First-principles data

* CaPtSn [P4/nmm]: DFT-LDA (remark: doubtful: it includes the strain energy of another functional's geometry) heat of formation -0.78 eV atom⁻¹
* zincblende cadmium selenide, +2% [110] uniaxial strain, lateral dimensions fixed: DFT (PBEsol) E(ε) − E(0) 2.616 meV per atom, tension-positive uniaxial stress 1.506 GPa
* GaInAsN [P3m1]: DFT (r2SCAN) heat of formation -0.01 eV atom⁻¹
* ZnGa2GeO6 [P-3m1]: r2SCAN0 computed smallest direct gap 2.352 eV
* Ti3Zn2Sn [P4/mmm]: DFT (PBEsol) (remark: without LO-TO splitting) highest phonon wavenumber at q = 0 (without LO–TO splitting) 241 cm-1
* CaSnSeO6 [P312]: hybrid DFT (HSE06) wavenumber of the lowest-lying optical phonon at the Brillouin zone centre (negative if imaginary) 138.0 cm-1
* Ga2LuAlS6 [R3]: DFT (r2SCAN) orientationally averaged effective hole mass (harmonic average) 0.963 mₑ
* Sn5Ge4Si [Imm2], pressurized to 6 GPa: PET-OMat-S (machine-learned potential) (remark: without LO-TO splitting) highest phonon wavenumber at q = 0 (without LO–TO splitting) 364 cm-1
* Ta4Nb3V [P4/mmm]: DFT (PBEsol) room-temperature resistivity 21.1 μΩ cm
* Ge3S2Se4 [P-3m1]: r2SCAN+D3(BJ) heat of formation -0.22 eV atom⁻¹
* AgCuHgPbTe4 [I-4]: DFT-LDA volume 31.2 Å³/atom
* HfTiGeSi3 [C2]: r2SCAN+D3(BJ) computed VBM–CBM gap 0.00 eV
* V4FeCo5Al2 [I4/mmm]: DFT (PBEsol) volume 11.5 Å³/atom
* Cs2ZrCl6 [P-3m1], +1.5% uniaxial strain along [1-100], other dimensions held: HSE12+SOC (remark: without LO-TO splitting) highest phonon wavenumber at q = 0 (without LO–TO splitting) 322 cm-1
* Sc3Sb2S [P-3m1]: OFR2 average DOS within approximately ±0.2 eV of the Fermi level 0.336 states/eV per atom
* Mg3ZnO4 [P-6m2], (0001)-plane biaxial strain: +0.75%: DFT (PBEsol) E(ε) − E(0) 0.748 meV per atom, average in-plane stress (tensile positive) 1.781 GPa
* HfZr2C3 [P3m1]: hybrid DFT (HSE06) length of lattice vector a 3.577 Å, c 8.764 Å, theoretical density 6.787 g/cc, average nearest-neighbor distance 2.187 Å, shortest C–neighbor distance in the first coordination shell 2.178 Å, longest C bond length in the first coordination shell 2.198 Å
* BaSrBi2B2S8 [Cm]: r2SCAN+D3(BJ) (remark: doubtful: it includes the strain energy of another functional's geometry) heat of formation -1.16 eV atom⁻¹
* AgCo2Al3 [P4/mmm]: HISS wavenumber of the lowest-lying optical phonon at the Brillouin zone centre (negative if imaginary) 70.72 cm-1
* KLiTa2O6 [Pmm2]: hybrid DFT (HSE06) volume 12.6 Å³/atom
* yttrium tantalate [I41/amd]: TASK computed smallest direct gap 5.947 eV [measured: YTaO4 (C2/c): optical gap 5.0 eV (single crystal, absorption edge from Tauc plots of polarized transmittance)]
* IrCu2Ga [P4/mmm]: MACE-MPA-0 (machine-learned potential) volume 13.2 Å³/atom
* LaZrZn6 [P-6m2]: DFT (r2SCAN) average DOS within approximately ±0.2 eV of the Fermi level 0.484 states/eV per atom
* B1 indium nitride: optB88-vdW volume 13.3 Å³/atom [measured: InN (P63mc): volume 15.39 Å³/atom (diffraction)]
* ScRhCu2 [P4/mmm]: PET-MAD-S 1.6 (machine-learned potential) wavenumber of the lowest-lying optical phonon at the Brillouin zone centre (negative if imaginary) 149.2 cm-1
* Ta3Ni [P4/mmm]: PET-OMat-S (machine-learned potential) elastic tensor component C44 50.64 GPa, VRH Poisson's ratio 0.394, longitudinal sound speed in the polycrystalline material 4.062 km s⁻¹, polycrystalline transverse sound velocity 1.696 km s⁻¹, Debye temperature (elastic) 224.9 K
* ZrGe2C3 [Imm2]: DFT (PBEsol) K_0 161 GPa
* YAu2Mg2 [I4/mmm], constrained to the YAu2Al2 lattice: DFT (PBEsol) ρλ along the c-axis 11.30 10⁻¹⁶ Ω m²
* BaSr3Cl8 [Pm-3m]: PET-MAD-S 1.6 (machine-learned potential) Voigt–Reuss–Hill shear modulus 14.05 GPa, isotropic Young's modulus in the Voigt–Reuss–Hill (VRH) scheme 37.43 GPa, maximum phonon frequency at Γ (simulation cell) 214.2 cm-1, enthalpy of mixing ΔH_mix from the Fm-3m end members SrCl2 and BaCl2 5.494 meV per atom, VRH Poisson's ratio 0.332, longitudinal sound speed in the polycrystalline material 4.173 km s⁻¹
* Ca2HgF6 [Immm]: DFT (r2SCAN) average electron effective mass 0.70 mₑ
* Ti4Cd3 [P6/mmm]: hybrid DFT (HSE06) computed VBM–CBM gap 0.00 eV
* gamma-cesium lead iodide [Pnma], uniaxial strain ∥ [100]: -1.6%: DFT (PBEsol) computed smallest direct gap 2.409 eV